Simulation summary

| Crystal | Symmetry | Case | Theory | Remark | Result | expt. |
|---|---|---|---|---|---|---|
| Fe7Ni | Im-3m | biaxially strained by +0.8% in the (111) plane | PBE | - | unit-cell edge length a 5.742 angstrom; density 7.888 g/cm³; average distance from each atom to its closest neighbor 2.467 angstrom; shortest bond length from Fe to its first coordination sphere 2.467 angstrom; largest Fe–ligand distance in the first coordination shell 2.493 angstrom; strain component in the direction normal to (111) -0.394 % | - |
| TiWAl | P-6m2 | at 2.5 GPa | r2SCAN | - | cell volume per atom 15.6 Å³/atom | - |
| Sn2CO6 | C2 | - | PBE0@PBE | - | theoretical VBM–CBM gap 4.27 eV | - |
| M'-LuTaO4 | - | biaxially strained by +1% in the (001) plane | PET-OMat-S (machine-learned potential) | doubtful: this method may have relaxed the cell to another structure than the given one | cell volume per atom 12.7 Å³/atom | unstrained LuTaO4 (P2/c): volume = 11.92 Å³/atom (diffraction) |
| CdIn2SnO6 | P-6m2 | - | MACE-MPA-0 (machine-learned potential) | - | bulk modulus B 93 GPa | - |
| ordered ScBr1.5I1.5 | P-6 | - | PBEsol0 | - | theoretical Eg^dir 3.201 eV | - |
| YP | F-43m | - | PBEsol | - | E_f -1.04 eV per atom | YP (NaCl type, Fm-3m): formation enthalpy = -73.7 kcal/mol |
| TlKPb2I6 | P4/mmm | using the CsKPb2I6 cell parameters | PBE | - | theoretical VBM–CBM gap 1.21 eV | - |
| ordered Ta0.5Nb0.5N | Pmm2 | - | PET-MAD-S 1.6 (machine-learned potential) | - | cell volume per atom 10.8 Å³/atom | - |
| ZnSnO2 | P4mm | - | PBE+D3(BJ) | - | cell volume per atom 16.8 Å³/atom | - |
| InBiPF | - | sheet | PBE | - | theoretical VBM–CBM gap 0.77 eV | - |
| W6CdPbSe6 | P-6 | - | LAK | - | theoretical VBM–CBM gap 0.00 eV | - |
| Pb2AlTaO6 | P4/mmm | - | PBEsol | - | cell volume per atom 12.2 Å³/atom | - |
| wadsleyite (Mg2SiO4) | Imma | +0.5% strain applied along the [001] axis | PBEsol | - | unit-cell edge length a 5.706 angstrom; unit-cell parameter b 11.45 angstrom; lattice parameter c 8.303 angstrom; density 3.447 g/cm³; average distance from each atom to its closest neighbor 1.788 angstrom; shortest bond length from Mg to its first coordination sphere 2.018 angstrom | Mg2SiO4 (Imma): a = 5.698, b = 11.438, c = 8.257 Å (diffraction, on the paper's own axes); unstrained Mg2SiO4 (wadsleyite, Imma): density = 3.47 g/cm³ (up to 3 wt% possible) |
| Hf3Nb2C5 | R-3m | at 5 GPa | r2SCAN | - | cell volume per atom 11.7 Å³/atom | - |
| VWO5 | I4mm | at 2.5 GPa | CHGNet 0.3.0 (machine-learned potential) | - | cell volume per atom 16.8 Å³/atom | - |